Relaxed structures from a DFT study of Ru on Sb's site in Sb2Se3 (Pnma)

They can include metastable forms and reference structures, such as a clean host or a free molecule. Learned potentials proposed many of the starting structures, and made any amorphous part.

A periodic cell (RuSb23Se36, charge -3), relaxed in HSE06:
60
Lattice="0 0 -11.609 0 -11.9659 0 -12.0115 0 0" pbc="T T T"
Sb -4.322 -9.234 -11.451
Se -9.898 -0.118 -11.42
Sb -4.276 -1.097 -11.338
Sb -4.31 -5.161 -11.07
Se -10.495 -8.701 -10.884
Se -10.463 -4.821 -10.872
Se -6.797 -9.418 -10.493
Se -6.703 -0.989 -10.432
Se -6.663 -5.16 -10.031
Sb -11.426 -10.885 -9.783
Sb -11.9 -2.908 -9.817
Sb -11.719 -6.756 -9.639
Se -3.549 -11.094 -9.504
Se -3.595 -7.209 -9.408
Se -3.583 -3.111 -9.384
Se -9.683 -2.903 -7.984
Se -9.495 -10.844 -7.929
Se -9.611 -6.851 -7.942
Sb -5.712 -3.139 -7.866
Sb -5.605 -11.1 -7.824
Sb -5.663 -7.121 -7.829
Se -0.703 -8.833 -7.172
Se -0.698 -4.857 -7.12
Se -0.704 -0.821 -7.122
Se -4.458 -9.117 -6.489
Se -4.604 -5.115 -6.482
Se -4.448 -1.121 -6.549
Sb -10.295 -0.942 -6.259
Sb -10.343 -8.831 -6.184
Sb -10.309 -4.816 -6.178
Sb -1.729 -6.729 -5.365
Sb -1.732 -2.724 -5.268
Sb -1.745 -10.769 -5.249
Se -7.464 -11.184 -5.112
Se -7.595 -7.237 -5.071
Se -7.545 -3.098 -5.132
Se -11.418 -10.805 -4.155
Se -11.455 -6.896 -4.184
Se -11.382 -2.86 -4.243
Sb -6.27 -1.209 -3.808
Sb -6.398 -9.184 -3.705
Sb -6.539 -5.166 -3.736
Se -2.515 -4.813 -3.478
Se -2.554 -8.833 -3.446
Se -2.453 -0.847 -3.439
Se -8.647 -5.11 -2.248
Se -8.313 -1.032 -2.161
Se -8.437 -9.432 -2.034
Sb -0.4 -8.796 -2.012
Sb -0.21 -0.742 -1.962
Sb -0.384 -4.848 -1.942
Se -5.341 -11.143 -1.497
Se -5.446 -7.115 -1.509
Se -5.399 -3.217 -1.503
Se -1.473 -10.872 -0.578
Se -1.531 -6.797 -0.558
Ru -7.596 -11.236 -0.501
Sb -7.775 -3.089 -0.5
Se -1.443 -2.848 -0.545
Sb -7.79 -7.358 -0.41

A periodic cell (RuSb23Se36, charge +3), relaxed in HSE06 with forces of up to 0.11 eV/Å left:
60
Lattice="0 0 -11.609 0 -11.9659 0 -12.0115 0 0" pbc="T T T"
Sb -4.392 -8.082 -11.23
Sb -4.42 -0.035 -11.233
Se -10.115 -9.969 -11.116
Sb -4.403 -4.064 -11.146
Se -10.366 -5.909 -11.022
Se -10.479 -1.991 -11.033
Se -6.891 -11.805 -10.278
Se -6.912 -8.234 -10.307
Se -6.795 -4.14 -10.029
Sb -11.3 -11.89 -9.617
Sb -11.224 -7.995 -9.624
Sb -11.471 -3.956 -9.516
Se -3.616 -10.034 -9.403
Se -3.644 -6.173 -9.384
Se -3.721 -1.993 -9.379
Se -9.301 -11.922 -7.932
Se -9.256 -7.871 -7.921
Se -9.387 -3.891 -7.924
Sb -5.701 -10.008 -7.781
Sb -5.754 -6.077 -7.803
Sb -5.802 -2.011 -7.744
Se -0.643 -5.932 -7.454
Se -0.652 -1.899 -7.482
Se -0.626 -9.88 -7.447
Se -4.7 -4.042 -6.463
Se -4.631 -8.046 -6.379
Se -4.656 -0.031 -6.395
Sb -10.342 -9.901 -6.202
Sb -10.352 -5.927 -6.197
Sb -10.358 -1.916 -6.234
Sb -1.621 -11.871 -5.513
Sb -1.615 -7.919 -5.528
Sb -1.629 -3.915 -5.54
Se -7.562 -6.148 -4.997
Se -7.594 -2.08 -4.966
Se -7.562 -10.084 -4.945
Se -11.306 -11.849 -4.288
Se -11.282 -7.902 -4.303
Se -11.322 -3.927 -4.314
Se -2.584 -9.892 -3.77
Se -2.585 -5.912 -3.792
Se -2.564 -1.889 -3.787
Sb -6.457 -4.138 -3.678
Sb -6.403 -8.145 -3.567
Sb -6.423 -0.105 -3.564
Sb -0.534 -9.861 -2.155
Sb -0.572 -5.865 -2.138
Se -8.55 -4.099 -2.06
Sb -0.525 -1.872 -2.149
Se -8.429 -11.844 -1.83
Se -8.429 -8.247 -1.845
Se -5.23 -6.035 -1.514
Se -5.254 -2.088 -1.487
Se -5.501 -10.026 -1.401
Se -1.529 -11.846 -0.691
Se -1.579 -7.884 -0.67
Se -1.535 -3.862 -0.691
Sb -7.614 -6.059 -0.376
Sb -7.647 -2.014 -0.332
Ru -7.662 -9.994 -0.243

A periodic cell (RuSb23Se36, charge +2, net moment 3 μB), relaxed in DD-RSH-CAM:
60
Lattice="0 0 -11.609 0 -11.9659 0 -12.0115 0 0" pbc="T T T"
Sb -4.315 -4.938 -11.253
Sb -4.18 -8.906 -11.202
Sb -4.199 -0.981 -11.166
Se -10.435 -9.029 -10.969
Se -10.486 -5.052 -10.99
Se -10.47 -1.083 -10.962
Se -6.697 -9.175 -10.452
Se -6.715 -0.721 -10.431
Se -6.665 -4.98 -10.142
Sb -11.618 -11.02 -9.638
Sb -11.615 -7.04 -9.626
Sb -11.645 -3.054 -9.621
Se -3.525 -10.941 -9.38
Se -3.588 -7.024 -9.401
Se -3.634 -2.903 -9.367
Se -9.526 -11.009 -7.997
Se -9.508 -7.009 -8.003
Se -9.524 -3.035 -8.014
Sb -5.668 -10.921 -7.774
Sb -5.719 -6.963 -7.776
Sb -5.772 -2.967 -7.741
Se -0.654 -8.991 -7.268
Se -0.664 -5.012 -7.254
Se -0.659 -1.015 -7.271
Se -4.539 -4.956 -6.54
Se -4.505 -8.938 -6.431
Se -4.549 -0.962 -6.432
Sb -10.307 -9.016 -6.232
Sb -10.31 -5.024 -6.233
Sb -10.31 -1.052 -6.232
Sb -1.736 -2.995 -5.353
Sb -1.729 -10.967 -5.347
Sb -1.738 -6.993 -5.348
Se -7.565 -10.96 -5.179
Se -7.544 -7.002 -5.088
Se -7.561 -2.946 -5.109
Se -11.386 -10.996 -4.296
Se -11.407 -6.985 -4.281
Se -11.402 -3.03 -4.29
Sb -6.34 -8.997 -3.879
Sb -6.345 -0.96 -3.893
Sb -6.391 -4.969 -3.722
Se -2.568 -4.994 -3.573
Se -2.508 -0.996 -3.561
Se -2.508 -8.988 -3.549
Se -8.537 -4.952 -2.22
Se -8.29 -9.231 -2.023
Sb -0.366 -8.965 -1.995
Sb -0.451 -4.976 -1.993
Sb -0.379 -0.991 -1.98
Se -8.288 -0.704 -2.004
Se -5.259 -10.95 -1.603
Se -5.344 -6.938 -1.513
Se -5.357 -2.977 -1.504
Se -1.499 -10.949 -0.605
Se -1.543 -6.993 -0.597
Se -1.566 -2.945 -0.596
Ru -7.285 -10.935 -0.544
Sb -7.709 -6.987 -0.431
Sb -7.722 -2.923 -0.43

A periodic cell (RuSb23Se36, charge +1, net moment 2 μB), relaxed in DD-RSH-CAM:
60
Lattice="0 0 -11.609 0 -11.9659 0 -12.0115 0 0" pbc="T T T"
Sb -4.159 -0.935 -11.308
Sb -4.248 -8.938 -11.215
Sb -4.309 -4.93 -11.203
Se -10.448 -9.034 -10.97
Se -10.485 -5.046 -10.975
Se -10.479 -1.073 -10.955
Se -6.747 -9.178 -10.405
Se -6.645 -0.738 -10.444
Se -6.667 -4.976 -10.129
Sb -11.626 -11.022 -9.615
Sb -11.626 -7.039 -9.631
Sb -11.655 -3.049 -9.613
Se -3.519 -10.946 -9.422
Se -3.606 -7.018 -9.412
Se -3.618 -2.918 -9.392
Se -9.519 -11.001 -8.003
Se -9.514 -7.006 -8.014
Se -9.525 -3.03 -8.022
Sb -5.633 -10.936 -7.788
Sb -5.712 -6.973 -7.759
Sb -5.716 -2.972 -7.776
Se -0.639 -8.993 -7.269
Se -0.652 -5.003 -7.265
Se -0.648 -1.011 -7.277
Se -4.472 -8.943 -6.476
Se -4.557 -4.966 -6.497
Se -4.521 -0.969 -6.436
Sb -10.289 -9.002 -6.226
Sb -10.296 -5.021 -6.237
Sb -10.295 -1.042 -6.236
Sb -1.725 -10.959 -5.353
Sb -1.736 -6.981 -5.359
Sb -1.735 -2.99 -5.35
Se -7.535 -10.949 -5.162
Se -7.561 -7.016 -5.087
Se -7.589 -2.939 -5.101
Se -11.379 -10.991 -4.305
Se -11.395 -6.99 -4.307
Se -11.392 -3.021 -4.303
Sb -6.321 -8.988 -3.798
Sb -6.43 -4.978 -3.752
Sb -6.383 -0.959 -3.844
Se -2.492 -8.975 -3.56
Se -2.531 -4.993 -3.569
Se -2.497 -0.994 -3.559
Se -8.55 -4.95 -2.209
Se -8.311 -9.222 -2.038
Sb -0.352 -8.956 -1.995
Sb -0.402 -4.974 -1.985
Sb -0.361 -0.986 -1.987
Se -8.347 -0.71 -1.981
Se -5.315 -10.976 -1.533
Se -5.382 -6.944 -1.513
Se -5.367 -2.978 -1.512
Se -1.497 -10.944 -0.625
Se -1.536 -6.982 -0.615
Se -1.535 -2.966 -0.617
Ru -7.395 -10.961 -0.464
Sb -7.744 -7.008 -0.447
Sb -7.71 -2.929 -0.406

A periodic cell (RuSb23Se36, net moment 1 μB), relaxed in DD-RSH-CAM:
60
Lattice="0 0 -11.609 0 -11.9659 0 -12.0115 0 0" pbc="T T T"
Sb -4.202 -9.017 -11.365
Sb -4.203 -0.927 -11.35
Sb -4.298 -4.968 -11.157
Se -10.468 -9.015 -10.958
Se -10.496 -5.033 -10.961
Se -10.49 -1.056 -10.948
Se -6.672 -9.183 -10.433
Se -6.664 -0.746 -10.42
Se -6.66 -4.997 -10.112
Sb -11.635 -11.007 -9.596
Sb -11.656 -7.026 -9.624
Sb -11.673 -3.034 -9.611
Se -3.504 -10.947 -9.467
Se -3.579 -7.038 -9.424
Se -3.605 -2.932 -9.411
Se -9.518 -10.986 -8.008
Se -9.527 -6.996 -8.029
Se -9.535 -3.018 -8.03
Sb -5.59 -10.941 -7.808
Sb -5.653 -6.969 -7.815
Sb -5.683 -2.97 -7.782
Se -0.636 -8.986 -7.268
Se -0.649 -4.993 -7.269
Se -0.636 -0.991 -7.274
Se -4.464 -8.948 -6.466
Se -4.573 -4.962 -6.46
Se -4.464 -0.97 -6.486
Sb -10.279 -8.986 -6.229
Sb -10.289 -5.01 -6.241
Sb -10.28 -1.037 -6.228
Sb -1.742 -6.966 -5.354
Sb -1.74 -2.975 -5.351
Sb -1.726 -10.949 -5.348
Se -7.524 -10.988 -5.153
Se -7.598 -7.047 -5.077
Se -7.596 -2.934 -5.097
Se -11.373 -10.977 -4.304
Se -11.392 -6.977 -4.316
Se -11.385 -3.006 -4.325
Sb -6.376 -9.018 -3.767
Sb -6.485 -4.999 -3.758
Sb -6.377 -0.985 -3.772
Se -2.482 -8.961 -3.551
Se -2.502 -4.975 -3.565
Se -2.481 -0.989 -3.553
Se -8.574 -4.955 -2.187
Se -8.367 -9.244 -2.01
Sb -0.33 -8.938 -1.998
Sb -0.367 -4.956 -1.968
Sb -0.336 -0.973 -1.983
Se -8.361 -0.734 -1.989
Se -5.343 -10.965 -1.483
Se -5.404 -6.956 -1.525
Se -5.392 -3.001 -1.5
Se -1.486 -10.931 -0.642
Se -1.523 -6.951 -0.636
Se -1.533 -2.951 -0.63
Ru -7.471 -10.958 -0.399
Sb -7.743 -7.053 -0.419
Sb -7.738 -2.914 -0.409

A periodic cell (RuSb23Se36, charge -1), relaxed in DD-RSH-CAM:
60
Lattice="0 0 -11.609 0 -11.9659 0 -12.0115 0 0" pbc="T T T"
Sb -4.23 -9.022 -11.394
Sb -4.23 -0.929 -11.37
Sb -4.296 -4.967 -11.132
Se -10.47 -9.012 -10.946
Se -10.503 -5.027 -10.94
Se -10.492 -1.05 -10.937
Se -6.668 -9.181 -10.428
Se -6.66 -0.773 -10.411
Se -6.626 -4.993 -10.048
Sb -11.642 -11.004 -9.588
Sb -11.672 -7.023 -9.621
Sb -11.687 -3.03 -9.607
Se -3.478 -10.951 -9.496
Se -3.53 -7.045 -9.429
Se -3.553 -2.925 -9.411
Se -9.511 -10.981 -8.014
Se -9.537 -6.996 -8.031
Se -9.546 -3.01 -8.028
Sb -5.564 -10.945 -7.853
Sb -5.611 -6.97 -7.841
Sb -5.641 -2.969 -7.809
Se -0.639 -8.977 -7.262
Se -0.643 -4.989 -7.269
Se -0.637 -0.991 -7.268
Se -4.448 -8.961 -6.466
Se -4.555 -4.963 -6.459
Se -4.453 -0.958 -6.482
Sb -10.273 -8.985 -6.228
Sb -10.283 -5.007 -6.233
Sb -10.274 -1.026 -6.224
Sb -1.728 -10.948 -5.362
Sb -1.749 -6.967 -5.357
Sb -1.747 -2.968 -5.356
Se -7.535 -10.993 -5.14
Se -7.606 -7.065 -5.106
Se -7.603 -2.928 -5.12
Se -11.374 -10.97 -4.305
Se -11.388 -6.976 -4.328
Se -11.38 -3.001 -4.338
Sb -6.413 -9.015 -3.741
Sb -6.552 -5.003 -3.74
Sb -6.413 -0.994 -3.741
Se -2.469 -8.961 -3.555
Se -2.493 -4.969 -3.564
Se -2.47 -0.984 -3.556
Se -8.629 -4.961 -2.197
Se -8.392 -9.222 -1.991
Sb -0.314 -8.929 -2.003
Sb -0.345 -4.953 -1.979
Sb -0.32 -0.973 -1.989
Se -8.392 -0.763 -1.98
Se -5.353 -10.969 -1.477
Se -5.414 -6.938 -1.508
Se -5.406 -3.027 -1.489
Se -1.471 -10.927 -0.655
Se -1.516 -6.94 -0.651
Se -1.525 -2.954 -0.646
Ru -7.48 -10.97 -0.404
Sb -7.754 -7.112 -0.4
Sb -7.754 -2.876 -0.398

A periodic cell (RuSb23Se36, charge -2, net moment 1 μB), relaxed in DD-RSH-CAM:
60
Lattice="0 0 -11.609 0 -11.9659 0 -12.0115 0 0" pbc="T T T"
Sb -4.351 -9.274 -11.418
Sb -4.289 -1.146 -11.329
Se -9.991 -0.223 -11.279
Sb -4.345 -5.213 -11.106
Se -10.511 -8.676 -10.909
Se -10.479 -4.869 -10.878
Se -6.818 -9.461 -10.456
Se -6.709 -1.05 -10.393
Se -6.687 -5.203 -10.04
Sb -11.487 -10.794 -9.739
Sb -11.645 -2.867 -9.67
Sb -11.748 -6.779 -9.58
Se -3.549 -11.133 -9.497
Se -3.615 -7.269 -9.43
Se -3.569 -3.147 -9.416
Se -9.602 -6.808 -7.969
Se -9.549 -2.831 -7.977
Se -9.501 -10.771 -7.938
Sb -5.617 -11.139 -7.822
Sb -5.672 -7.157 -7.813
Sb -5.679 -3.162 -7.839
Se -0.699 -8.784 -7.191
Se -0.677 -4.779 -7.197
Se -0.676 -0.799 -7.191
Se -4.471 -9.151 -6.473
Se -4.572 -5.156 -6.477
Se -4.437 -1.15 -6.526
Sb -10.319 -8.768 -6.186
Sb -10.311 -4.781 -6.174
Sb -10.293 -0.822 -6.218
Sb -1.738 -6.728 -5.369
Sb -1.736 -10.753 -5.305
Sb -1.736 -2.706 -5.28
Se -7.538 -3.137 -5.156
Se -7.479 -11.221 -5.136
Se -7.604 -7.274 -5.087
Se -11.371 -2.817 -4.255
Se -11.386 -10.778 -4.23
Se -11.423 -6.798 -4.241
Sb -6.311 -1.224 -3.778
Sb -6.427 -9.236 -3.684
Sb -6.537 -5.203 -3.745
Se -2.528 -8.777 -3.516
Se -2.517 -4.77 -3.505
Se -2.442 -0.799 -3.468
Se -8.656 -5.147 -2.254
Se -8.366 -1.067 -2.128
Se -8.466 -9.49 -2.006
Sb -0.392 -8.744 -1.996
Sb -0.37 -4.782 -1.971
Sb -0.204 -0.724 -1.957
Se -5.424 -11.187 -1.487
Se -5.466 -7.16 -1.519
Se -5.409 -3.255 -1.518
Se -1.479 -10.787 -0.603
Se -1.54 -6.756 -0.587
Se -1.383 -2.751 -0.56
Sb -7.781 -3.146 -0.487
Ru -7.632 -11.293 -0.443
Sb -7.804 -7.391 -0.403

A periodic cell (RuSb23Se36, charge -3), relaxed in DD-RSH-CAM:
60
Lattice="0 0 -11.609 0 -11.9659 0 -12.0115 0 0" pbc="T T T"
Sb -4.324 -9.236 -11.427
Se -9.918 -0.133 -11.417
Sb -4.27 -1.102 -11.326
Sb -4.314 -5.174 -11.09
Se -10.499 -8.714 -10.895
Se -10.478 -4.8 -10.867
Se -6.794 -9.428 -10.479
Se -6.702 -1.001 -10.423
Se -6.673 -5.172 -10.04
Sb -11.459 -10.903 -9.78
Sb -11.93 -2.902 -9.783
Sb -11.728 -6.764 -9.642
Se -3.541 -11.105 -9.486
Se -3.607 -7.234 -9.413
Se -3.593 -3.115 -9.387
Se -9.602 -6.839 -7.959
Se -9.677 -2.886 -7.996
Se -9.494 -10.841 -7.939
Sb -5.73 -3.145 -7.853
Sb -5.619 -11.111 -7.815
Sb -5.681 -7.135 -7.818
Se -0.704 -8.807 -7.187
Se -0.69 -4.841 -7.151
Se -0.706 -0.808 -7.118
Se -4.46 -9.123 -6.482
Se -4.599 -5.127 -6.484
Se -4.444 -1.132 -6.541
Sb -10.284 -0.93 -6.251
Sb -10.333 -8.82 -6.194
Sb -10.302 -4.809 -6.186
Sb -1.728 -6.727 -5.366
Sb -1.749 -10.764 -5.254
Sb -1.734 -2.731 -5.268
Se -7.454 -11.195 -5.125
Se -7.589 -7.249 -5.092
Se -7.542 -3.11 -5.137
Se -11.412 -10.792 -4.161
Se -11.439 -6.878 -4.192
Se -11.377 -2.85 -4.236
Sb -6.256 -1.208 -3.797
Sb -6.39 -9.197 -3.697
Sb -6.53 -5.177 -3.737
Se -2.551 -8.8 -3.457
Se -2.524 -4.807 -3.475
Se -2.433 -0.834 -3.441
Se -8.652 -5.122 -2.246
Se -8.317 -1.042 -2.167
Se -8.439 -9.441 -2.042
Sb -0.385 -8.779 -2.011
Sb -0.173 -0.724 -1.956
Sb -0.374 -4.837 -1.942
Se -5.354 -11.147 -1.508
Se -5.451 -7.126 -1.508
Se -5.396 -3.229 -1.511
Se -1.47 -10.85 -0.584
Ru -7.594 -11.247 -0.499
Se -1.532 -6.78 -0.546
Sb -7.778 -3.093 -0.489
Se -1.429 -2.826 -0.531
Sb -7.806 -7.364 -0.407

A periodic cell (RuSb23Se36, charge +3), relaxed in DD-RSH-CAM:
60
Lattice="0 0 -11.609 0 -11.9659 0 -12.0115 0 0" pbc="T T T"
Sb -4.395 -8.082 -11.23
Sb -4.417 -0.038 -11.233
Se -10.124 -9.971 -11.123
Sb -4.4 -4.065 -11.139
Se -10.366 -5.912 -11.028
Se -10.473 -1.995 -11.04
Se -6.892 -11.814 -10.274
Se -6.916 -8.231 -10.302
Se -6.797 -4.13 -10.014
Sb -11.31 -11.89 -9.621
Sb -11.239 -8.001 -9.629
Sb -11.483 -3.96 -9.516
Se -3.61 -10.035 -9.405
Se -3.635 -6.17 -9.379
Se -3.707 -1.997 -9.374
Se -9.296 -11.92 -7.935
Se -9.258 -7.874 -7.923
Se -9.385 -3.894 -7.928
Sb -5.704 -10.005 -7.783
Sb -5.758 -6.07 -7.802
Sb -5.803 -2.008 -7.741
Se -0.631 -9.881 -7.454
Se -0.649 -5.93 -7.461
Se -0.654 -1.902 -7.488
Se -4.693 -4.038 -6.452
Se -4.624 -8.041 -6.373
Se -4.644 -0.026 -6.389
Sb -10.335 -9.901 -6.197
Sb -10.346 -5.928 -6.191
Sb -10.35 -1.916 -6.228
Sb -1.626 -11.873 -5.517
Sb -1.623 -7.919 -5.531
Sb -1.638 -3.915 -5.543
Se -7.563 -10.086 -4.957
Se -7.564 -6.149 -5.013
Se -7.596 -2.072 -4.983
Se -11.3 -11.853 -4.28
Se -11.278 -7.902 -4.295
Se -11.32 -3.925 -4.308
Se -2.581 -9.893 -3.766
Se -2.589 -5.914 -3.786
Se -2.573 -1.886 -3.783
Sb -6.456 -4.136 -3.685
Sb -6.401 -8.147 -3.561
Sb -6.42 -0.105 -3.556
Sb -0.515 -9.856 -2.153
Sb -0.561 -5.865 -2.134
Se -8.56 -4.093 -2.073
Sb -0.52 -1.867 -2.147
Se -8.439 -11.848 -1.831
Se -8.436 -8.247 -1.848
Se -5.229 -6.03 -1.524
Se -5.253 -2.091 -1.496
Se -5.499 -10.031 -1.404
Se -1.524 -11.84 -0.681
Se -1.572 -7.884 -0.663
Se -1.539 -3.859 -0.681
Sb -7.623 -6.064 -0.379
Sb -7.653 -2.016 -0.333
Ru -7.665 -10.001 -0.246
